Calculated properties

| Crystal | Symmetry | Case | measured | Functional | Remark | Result |
|---|---|---|---|---|---|---|
| YRh$_{2}$P$_{2}$ | P4/nmm, No. 129 | uniaxial strain ∥ [001]: +1% | - | EV93 | - | density of states within about 0.2 eV of the Fermi level 0.491 states/eV per atom |
| In$_{2}$AlGa$_{3}$Se$_{6}$ | P1, No. 1 | P1-ordered | - | M06-2X | - | calculated band gap 3.84 eV |
| Y$_{3}$ZnGa$_{2}$ | I4/mmm, No. 139 | biaxially strained by +1.5% in the (001) plane | - | SevenNet-0 (machine-learned potential) | - | energy relative to the unstrained cell 2.174 meV/atom; mean in-plane stress, positive in tension 1.009 GPa |
| Ba6NiAu | P-31c | - | - | PET-OMat-S (machine-learned potential) | - | lowest optical phonon at the zone centre (negative if imaginary) 25.06 cm⁻¹ |
| Cu6MgGe | P4/mmm | - | - | DFT-PBEsol | - | elastic constant C33 147.8 GPa; elastic constant C44 76.21 GPa; Poisson's ratio (Hill average) 0.354; longitudinal speed of sound in a polycrystal 4.846 km/s; transverse speed of sound in a polycrystal 2.303 km/s; elastic Debye temperature 332.5 K |
| CF$_{4}$ phase II | - | - | volume = 13.28 Å³/atom (diffraction) | PET-OMAD-S+D3(BJ) (machine-learned potential) | - | volume 14.8 Å³ per atom |
| Zr4C2PSe | P-6m2 | - | - | MACE-MPA-0 (machine-learned potential) | - | volume 16.1 Å³ per atom |
| VPd$_{2}$ | Immm, No. 71 | biaxially strained by -2% in the (010) plane | - | rev-vdW-DF2 | - | density of states within about 0.2 eV of the Fermi level 0.787 states/eV per atom; mean Fermi velocity 4.320 10⁵ m/s |
| Ba$_{2}$FeTaO$_{6}$ | P4/mmm, No. 123 | biaxially strained by +0.8% in the (001) plane | - | DFT-r2SCAN | not the ground state | lattice constant a 4.057 Å; lattice constant c 8.259 Å; density 7.422 g/cm³; mean distance to the nearest neighbour 2.154 Å; shortest distance from Fe to its first shell of neighbours 2.028 Å; longest distance from Fe to its first shell of neighbours 2.171 Å |
| Ti$_{2}$TaVN$_{2}$ | P4mm, No. 99 | biaxially strained by -1.5% in the (100) plane | - | DFT-r2SCAN | doubtful: two programs disagree under PBEsol | extinction coefficient at 589 nm 3.172; extinction coefficient at 193 nm 2.351 |
| PtCu$_{5}$Al | R3m, No. 160 | - | - | DFT-PBEsol | - | density of states within about 0.2 eV of the Fermi level 0.356 states/eV per atom |
| NaRbLa$_{2}$O$_{4}$ | P-6m2, No. 187 | - | - | LDA (VWN) | doubtful | hole mass (harmonic mean over directions) 1.709 m_e |